Crystal  Space group  Case  experiment  Theory  Remark  Highest zone-center phonon frequency [cm-1]
InAl3N3Sb  No. 156  -  -  DFT-HSE06  without LO-TO splitting  792
Mg2Cd2STe3  No. 8  (001) biaxial strain, ε = -1.2%  -  DFT-PBEsol  without LO-TO splitting  296
C49 ZrSi2  -  -  -  DFT-r2SCAN  without LO-TO splitting  454
CaAsN  No. 11  -  -  DFT-PBEsol  without LO-TO splitting  742
B5PAsSb3  No. 160  (10-10) biaxial strain, ε = +1.5%  -  DFT-r2SCAN  without LO-TO splitting  725
WMoSiGe3  No. 8  -  -  DFT-r2SCAN  without LO-TO splitting  352
LiGaSTe  Cc  -  -  DFT-r2SCAN  without LO-TO splitting  367
intermetallic TiAuIn2  No. 123  -3.6% axial strain along [001] at fixed cross-section  -  HSE12s+SOC  without LO-TO splitting  257
CdGaAsS  No. 160  -  -  BEEF-vdW  without LO-TO splitting  290
rocksalt TaC  -  +1.5% strain applied along the [111] axis  -  DFT-PBEsol  without LO-TO splitting  555
MgHg2ZnTe4  Pmm2  on the lattice of CdHg2ZnTe4  -  DFT-PBEsol  without LO-TO splitting  245
trigonal AgC2N3  -  +2% strain applied along the [1-100] axis  -  DFT-r2SCAN  without LO-TO splitting  2389
mercury telluride HgTe  No. 136  (001) biaxial strain, ε = +1.5%  HgTe (zinc blende, F-43m): highest zone-centre phonon 116 cm⁻¹ (film, 1.5 K, resonant Raman scattering)  DFT-PBEsol  without LO-TO splitting  136
BiTeS  No. 12  -  -  DFT (LDA)  without LO-TO splitting  192
Pb6CdSTe6  No. 160  (0001) biaxial strain, ε = +0.75%  -  DFT-PBEsol  without LO-TO splitting  183
gallium aluminum arsenide Ga2AlAs3  No. 20  -  -  PET-OMat-S (machine-learned potential)  without LO-TO splitting  349